Ca$_{4}$Pd$_{2}$N (No. 139); DFT-PBEsol; lowest optical phonon at the zone centre (negative if imaginary) 61.49 cm⁻¹
RuIrCo3 (Imm2); DFT (r2SCAN); net moment 1.17 μB/atom
Mg2VI6 (C2/m); r2SCAN+D3(BJ); mean spacing of the layers 6.871 Å
Ag3Cu5 (P4mm), Pd substituting for Ag (site 2 of 3), 1 in 12; PET-OMat-S (machine-learned potential); substitution energy -0.59 eV
HfCoSi$_{2}$(001) slab (No. 63), t$_{film}$ = 7.8 Å; TASK; work function 4.08 eV
TaSnS$_{4}$ (No. 11), substitutional vanadium on the Ta site, site fraction 1/4; r2SCAN+D3(BJ); lattice constant a 5.858 Å; lattice constant b 3.528 Å; lattice constant c 12.42 Å; mean distance from the doped site to its 6 nearest neighbours 2.470 Å; change in volume per atom 0.259 %
Si$_{3}$CSn$_{2}$(010) slab (No. 8), t$_{film}$ = 7.7 Å; DFT (r2SCAN); surface energy 1.16 J/m2
BaLaAu$_{4}$ (No. 191); DFT (r2SCAN); lattice constant a 4.800 Å; lattice constant c 7.977 Å; density 11.10 g/cm³; mean distance to the nearest neighbour 2.988 Å; shortest distance between two atoms 2.771 Å
Pt, (111) film, about 9 Å thick, with Ni for the outermost Pt; DFT (r2SCAN); work function 5.10 eV
Sr$_{2}$LaRh(11$\bar{2}$0) slab (No. 160), t$_{film}$ = 10.4 Å; hybrid DFT (HSE06) (remark: doubtful: it includes the strain energy of another functional's geometry); surface energy 0.49 J/m2
YZnPS (R-3m); r2SCAN+D3(BJ); hole mass (harmonic mean over directions) 0.406 m_e
manganese aluminum(101) slab (No. 141), t$_{film}$ = 6.6 Å; AM05; density of states within about 0.2 eV of the Fermi level 0.873 states/eV per atom; spin polarisation near the Fermi level -25.78 %; largest spin moment on one atom 3.658 μB
η-TiNi$_{3}$; SevenNet-l3i5 (machine-learned potential); energy of formation -0.50 eV/atom; vs experiment: formation enthalpy -140 kJ/mol (D024)
Au$_{5}$Ag (No. 123), substitutional Mg on the Ag site, site fraction 1/4; DFT (r2SCAN); density of states within about 0.4 eV of the Fermi level 0.278 states/eV per atom
Ag7In2Ga2Sn (Cmmm), Pt substituting for Ag (next to 8 Ag and 4 Sn), 1 in 14; DFT (r2SCAN); substitution energy -0.45 eV
La8Ge5As (I-4), neutral As-on-Ge antisite (site 1 of 2), 28-atom cell; hybrid DFT (HSE06); density of states within about 0.4 eV of the Fermi level 0.594 states/eV per atom
KIrS2 (R3m), (11-20) surface, 16.6 Å film; hybrid DFT (HSE06); calculated band gap 1.39 eV
In$_{3}$AlN$_{2}$P$_{2}$ (No. 156); DFT-PBEsol; density of states within about 0.4 eV of the Fermi level 0.075 states/eV per atom
V2AlC MAX phase (P63/mmc), Si substituting for C, 1 in 8; DFT (r2SCAN); lattice constant a 2.930 Å; lattice constant c 13.16 Å; mean distance from the doped site to its 6 nearest neighbours 2.202 Å; change in volume per atom 3.621 %
Ba$_{2}$AuP, (110) slab, around 8 Å in thickness, indices relative to the ordered structure's axes; hybrid DFT (HSE06); electron affinity 2.40 eV
SnPt$_{2}$O$_{6}$ (No. 12), two-dimensional structure, 1 ML; DFT-PBEsol; ionization energy 6.83 eV
B$_{2}$NP (No. 160), neutral B antisite on the P site (site 2 of 2), pure-element reservoirs, 32-atom supercell; hybrid DFT (HSE06) (remark: doubtful: it includes the strain energy of another functional's geometry); defect formation energy 1.64 eV
Rb2CdZn2O4 (C2/m); DFT-PBEsol; mean electron mass 0.31 m_e
NbAl$_{2}$W$_{12}$ (No. 87); DFT (r2SCAN); density of states within about 0.4 eV of the Fermi level 0.481 states/eV per atom; energy of mixing from AlW4 and NbW4 in the I4/m structure 18.33 meV/atom
Ge$_{2}$Sb$_{4}$STe$_{7}$ (No. 6); r2SCAN+rVV10; calculated band gap 0.31 eV
zirconium germanate (No. 141); rigid-ion Morse (force field) (remark: without LO-TO splitting); top optical phonon 1042 cm-1; vs experiment: ZrGeO4 (I41/a): highest zone-centre phonon 802 cm⁻¹ (powder, Raman spectroscopy)
Sn$_{5}$Te$_{7}$ (No. 164), substitutional Sb on the Sn site (site 2 of 3), site fraction 1/15; rVV10; density of states within about 0.4 eV of the Fermi level 0.588 states/eV per atom
LiZrCu$_{3}$Au (No. 160); DFT (LDA) (remark: doubtful: it includes the strain energy of another functional's geometry); energy of mixing from LiZrCu4 and LiZrAu4 in the F-43m structure -53.59 meV/atom
SrMg$_{6}$Ga$_{2}$ (No. 123); hybrid DFT (HSE06); density of states within about 0.4 eV of the Fermi level 0.328 states/eV per atom
Pt2PdNi6 (P42/mnm); EAM (force field); lowest optical phonon at the zone centre (negative if imaginary) 55.80 cm⁻¹
CaTl2O4 (Cmcm), In substituting for Tl, 1 in 12; DFT (r2SCAN); substitution energy -2.60 eV
Hf$_{3}$GeO$_{8}$ (No. 121), substitutional Si on the Ge site, site fraction 1/4; r2SCAN+rVV10; calculated widest gap near the Fermi level 5.171 eV; calculated gap between filled and empty levels 5.171 eV